| formula | symmetry | case | method | remark | highest phonon wavenumber at q = 0 (without LO–TO splitting) [cm⁻¹] | experiment |
|---|---|---|---|---|---|---|
| Nb5Ni | Cmmm | at 5 GPa | PBEsol | without LO-TO splitting | 265 | - |
| La4Ru4Si3Ge | I4mm | pressure: 0.5 GPa | PBEsol | without LO-TO splitting | 358 | - |
| GaAlNP | P-4m2 | - | PBEsol | without LO-TO splitting | 577 | - |
| Ag2ZnSnS4 | I-42m | - | WC | without LO-TO splitting | 332 | - |
| YRu2Sb2 | I4/mmm | - | PET-OMat-S (machine-learned potential) | without LO-TO splitting | 253 | - |
| cubic antiperovskite Ca3SnO | - | - | optB88-vdW | without LO-TO splitting | 303 | - |
| MgIn2GeN4 | I-42m | - | PBEsol | without LO-TO splitting | 677 | - |
| In3GaP2Sb2 | Cm | pressure: 1 GPa | r2SCAN | without LO-TO splitting | 328 | - |
| Cu2Ag | P4/nmm | - | PBEsol | without LO-TO splitting | 237 | - |
| B4N2PAs | Pmm2 | - | PBEsol | without LO-TO splitting | 931 | - |
| TaRhCo | P63/mmc | - | r2SCAN | without LO-TO splitting | 261 | - |
| ScHfRuNi | F-43m | - | HSE06 | without LO-TO splitting | 250 | - |
| RuO2 | P42/mnm | -2.25% biaxial strain in the (001) plane, other dimensions held | GFN1-xTB (tight binding) | without LO-TO splitting | 605 | unstrained RuO2 (rutile, P42/mnm): highest zone-centre phonon 716 cm⁻¹ (single crystal, B2g, highest of Raman-active modes only, Raman scattering) |
| SiGe | P63mc | biaxial ε∥ = -0.5%, (10-10) plane | PBEsol | without LO-TO splitting | 410 | Si0.5Ge0.5 (diamond-type random alloy, Fd-3m): highest zone-centre phonon 490 cm⁻¹ (film, 300 K, Raman scattering) |
| NiO2 | P63mc | biaxial ε∥ = +0.75%, (0001) plane | HSE06+D3 | without LO-TO splitting | 710 | - |
| CaMgAg | I4mm | - | PBEsol | without LO-TO splitting | 230 | - |
| NaBeAs | P4/nmm | - | PBEsol | without LO-TO splitting | 534 | - |
| Pb4AsI5 | C2/m | - | r2SCAN | without LO-TO splitting | 146 | - |
| BaTaNbO6 | Cm | - | MACE-MPA-0 (machine-learned potential) | without LO-TO splitting | 794 | - |
| Rb2NbSeI2Br3 | Fmm2 | - | HISS | without LO-TO splitting | 369 | - |
| H4ZnO2Br2 | C2/m | - | PBEsol | without LO-TO splitting | 3394 | - |
| Mg5ZrPd3Zn3 | Imm2 | - | r2SCAN | without LO-TO splitting | 283 | - |
| Cd2HfSnO6 | R3 | +3% biaxial strain in (0001), no Poisson relaxation | PBEsol | without LO-TO splitting | 660 | - |
| CsK3Cl4 | Cmmm | - | PBEsol | without LO-TO splitting | 157 | - |
| Cd5S3Se2 | I-4m2 | -2% uniaxial strain along [001] | Stillinger-Weber (force field) | without LO-TO splitting | 384 | - |
| SrZrP2O8 | C2/m | - | r2SCAN+D3(BJ)-ATM | without LO-TO splitting | 1208 | - |
| Fr2MoOI5 | I4mm | -4.5% uniaxial strain along [110] | HSE06 | not the ground state; without LO-TO splitting | 1025 | - |
| CuSiO3 | Pmma | under uniaxial strain of +3% in the [010] direction, other dimensions fixed | HSE06+D3(BJ) | not the ground state; without LO-TO splitting | 1112 | - |
| Ti2SnC | R3m | - | r2SCAN | without LO-TO splitting | 610 | - |
| B20 CoSi | P213 | - | SG4 | without LO-TO splitting | 443 | highest zone-centre phonon 423.4 cm⁻¹ (B20 cubic, single crystal, 40 K, inelastic neutron scattering) |
| LaZnGa | P63/mmc | - | HSEsol | without LO-TO splitting | 199 | - |
| TiNbVW | F-43m | +1.5% biaxial strain in the (001) plane, other dimensions held | PBEsol | without LO-TO splitting | 229 | - |